r2SCAN meta-GGA predicts that PtNiGeSi (P2₁/m, #11) has a density of states within about 0.2 eV of the Fermi level of 0.346 states/eV per atom.

DFT (PBEsol) predicts that Li₅AgCl₆ (P-3m1, #164) has a calculated band gap of 3.25 eV.

PBE+D3(BJ) gives Hf₂SSe₂Te (Cm, #8) (remark: doubtful) a density of states within about 0.2 eV of the Fermi level of 0.090 states/eV per atom.

MACE-MPA-0 (machine-learned potential) predicts that Ti₂MoRu (P4/mmm, #123) (remark: without LO-TO splitting) has a highest zone-center phonon frequency of 279 cm⁻¹.

DFT (PBEsol) gives tetragonal WSi₂ ((001)-plane biaxial strain: -3.6%) a density of states within about 0.2 eV of the Fermi level of 0.112 states/eV per atom, an energy relative to the unstrained cell of 62.70 meV/atom and a mean in-plane stress, positive in tension of -21.98 GPa.

vdW-DF-cx predicts that trigonal LiNbO₃ (R3c symmetry prior to optimization) has an energy relative to the R-3 structure of -17.11 meV/atom.

DFT-LDA predicts that rhombohedral KNbO₃ (R3m, #160) (remark: without LO-TO splitting) has a highest zone-center phonon frequency of 561 cm⁻¹. In the lab, it shows a highest zone-centre phonon of 600 cm⁻¹ (A1(TO) frequency).

WC predicts that B₂AsSb (P3m1, #156) has a calculated band gap of 0.66 eV.

DFT (PBE) gives MnPBr (Pca2₁, #29) (opposite spins on successive (001) layers) a net magnetic moment of 0.00 μB per atom.

DFT (PBEsol) gives VAs₂ (P6₂22, #180) a volume of 15.1 Å³ per atom.

MACE-MPA-0+D3(BJ) (machine-learned potential) gives NaCl-type LiI ((001)-plane biaxial strain: -1%) an energy relative to the unstrained cell of 0.779 meV/atom and a mean in-plane stress, positive in tension of -0.504 GPa.

rVV10 predicts that Ge2SbGaTe5 (P3m1) has a calculated band gap of 0.00 eV.

DFT (PBE) predicts that MoOS (P4/nmm, #129) has a density of states within about 0.2 eV of the Fermi level of 0.554 states/eV per atom.

MACE-MPA-0 (machine-learned potential) predicts that CaCuOSe (Cmcm, #63) (remark: doubtful: it relaxed to a cell whose proportions differ from the given one's by over 8%) has a volume of 16.7 Å³ per atom.

rev-vdW-DF2 predicts that Ir₃Al (Pm-3m, #221) has a formation energy of -0.29 eV per atom.

DFT (PBEsol) gives Pb2ZrTiO6 (Pmm2) (started as Pmm2) a volume of 13.6 Å³ per atom.

PW91 predicts that PbGe₂C (P-6m2, #187) has a density of states within about 0.2 eV of the Fermi level of 0.130 states/eV per atom, a shear modulus (Hill average) of 37.46 GPa, a Young's modulus (Hill average) of 92.40 GPa, an elastic constant C11 of 116.2 GPa, an elastic constant C12 of 34.88 GPa and an elastic constant C13 of 22.63 GPa.

DFT (PBE) predicts that GeSi₂N₄ (Pm, #6) (-1% [001] uniaxial strain) has a mean electron effective mass of 0.40 electron masses.

DFT-LDA predicts that Sn5S8Se2 (P-3m1) (P-3m1 order with 10% unlike pairs) has a volume of 22.4 Å³ per atom.

HSE06@PBE gives GaAl₂Sb₃ (P3m1, #156) a calculated smallest direct gap of 1.156 eV.

DFT (PBE) predicts that SrZrTe₃ (P6₃/mmc, #194) has a formation energy of -1.03 eV per atom.

DFT (PBEsol) gives TeSe3 (Fmmm) (remark: doubtful: it relaxed to a cell whose proportions differ from the given one's by over 8%) a density of states within about 0.4 eV of the Fermi level of 0.518 states/eV per atom and an energy relative to the Cmmm order of 14.81 meV/atom.

PBE0@PBE predicts that SnSi₅ (Imm2, #44) has a calculated smallest direct gap of 1.775 eV.

GFN1-xTB (tight binding) predicts that Ti₄CN₃ (Pm-3m, #221) (ε = +1% along [110], all other strain components zero) has an energy relative to the unstrained cell of 1.554 meV/atom and a uniaxial stress, positive in tension of 3.857 GPa.

DFT (PBE) gives AgCuAl₂ (P4mm, #99) (+3% [100] uniaxial strain) a calculated band gap of 0.00 eV.

r2SCAN meta-GGA gives TaGe2 (P6222) (+3% uniaxial strain along [0001], other dimensions held) a density of states within about 0.2 eV of the Fermi level of 0.398 states/eV per atom.

PBE+D3(BJ) predicts that RbSnBr₂I (P4/mmm, #123) has a volume of 41.6 Å³ per atom.

PET-OMAD-S (machine-learned potential) predicts that Nb₅Pt₃Si₈ (Pm, #6) has a volume of 15.0 Å³ per atom.

HSE06@PBE gives WS₂ (P6₃/mmc, #194) (+1.5% [11-20]/[0001] shear strain) a calculated smallest direct gap of 2.362 eV. In experiments on unstrained WS2 (P63/mmc), the smallest direct gap is 2.0 eV (300 K, A exciton transition energy, exciton binding not added).

DFT (PBEsol) gives Al₄P₂BiSb (Pmm2, #25) (+2.4% [010] uniaxial strain) a longest distance from Bi to its first shell of neighbours of 2.688 Å and a mean transverse strain of -0.636 %.

r2SCAN meta-GGA predicts that PbVB₃O₇ (Cmme, #67) has a largest spin moment on one atom of 1.870 μB.

DFT (PBEsol) predicts that Mn₃Fe₃Sn₂ (P4mm, #99) has a density of states within about 0.2 eV of the Fermi level of 0.706 states/eV per atom, a spin polarisation near the Fermi level of 14.21 % and a largest spin moment on one atom of 2.204 μB.